Simulation summary

[PBEsol] MoReSe₄, nanosheet, in-plane strain: -0.75%, biaxial: density of states within about 0.2 eV of the Fermi level = 0.405 states/eV per atom, energy relative to the unstrained cell = 1.253 meV/atom, mean in-plane stress, positive in tension = -0.913 N/m
[LDA] theta-Ni2Si (P63/mmc), at 6 GPa: density of states within about 0.2 eV of the Fermi level = 0.529 states/eV per atom
[r2SCAN] Pb5C3Ge2 (P3m1): density of states within about 0.2 eV of the Fermi level = 0.207 states/eV per atom
[vdW-DF2] PbZn₄Se₅ (#139), under 3 GPa pressure (remark: doubtful): density of states within about 0.2 eV of the Fermi level = 0.178 states/eV per atom
[r2SCAN+D3(BJ)] TiSnTe₄ (#10), under 4 GPa pressure: density of states within about 0.2 eV of the Fermi level = 0.396 states/eV per atom
[LDA] NbMoS₂Se₂ (#187), biaxially strained by -1.5% in the (0001) plane: density of states within about 0.2 eV of the Fermi level = 0.500 states/eV per atom
[PBE] NiAuIn (#194): density of states within about 0.2 eV of the Fermi level = 0.561 states/eV per atom
[PBE] PtMoSe₄ (#164) (remark: doubtful: the average over energy may be far from the value at the Fermi level itself, and can even change the other way): density of states within about 0.2 eV of the Fermi level = 0.248 states/eV per atom
[LDA] B1 HoAs (remark: not the ground state): density of states within about 0.2 eV of the Fermi level = 7.104 states/eV per atom, mean Fermi velocity = 0.342 10⁵ m/s, spin polarisation near the Fermi level = -98.24 %, largest spin moment on one atom = 3.849 μB
[PBE] B27 FeB, biaxially strained by +2% in the (001) plane, cell otherwise fixed: density of states within about 0.2 eV of the Fermi level = 0.832 states/eV per atom, spin polarisation near the Fermi level = -62.93 %, largest spin moment on one atom = 1.317 μB, mean in-plane stress, positive in tension = 11.87 GPa; vs measured: unstrained FeB (Pnma): ordered moment 1.1 μB (for Fe, 4 K, magnetisation)
[PBE+D3(BJ)] GaSe (#225): density of states within about 0.2 eV of the Fermi level = 0.410 states/eV per atom, mean Fermi velocity = 9.864 10⁵ m/s
[PBEsol] CuCo₂InO₄ (#12), biaxially strained by -1% in the (001) plane: density of states within about 0.2 eV of the Fermi level = 0.382 states/eV per atom, energy relative to the unstrained cell = 1.885 meV/atom, mean in-plane stress, positive in tension = -2.869 GPa
[PBE] Ca₃Zr₃Sn₂C₂ (#115), biaxially strained by +0.5% in the (100) plane: density of states within about 0.2 eV of the Fermi level = 0.535 states/eV per atom, energy relative to the unstrained cell = 0.639 meV/atom, mean in-plane stress, positive in tension = 0.913 GPa
[r2SCAN] LuYOsMg (#216): density of states within about 0.2 eV of the Fermi level = 0.583 states/eV per atom, mean Fermi velocity = 4.608 10⁵ m/s
[PBE] Fe₆Co (#12), biaxially strained by +1.6% in the (001) plane: density of states within about 0.2 eV of the Fermi level = 0.701 states/eV per atom, largest spin moment on one atom = 2.505 μB, energy relative to the unstrained cell = 5.735 meV/atom, mean in-plane stress, positive in tension = 5.395 GPa
[revPBE] WAg (#65), under 5 GPa pressure: density of states within about 0.2 eV of the Fermi level = 0.631 states/eV per atom, mean Fermi velocity = 5.839 10⁵ m/s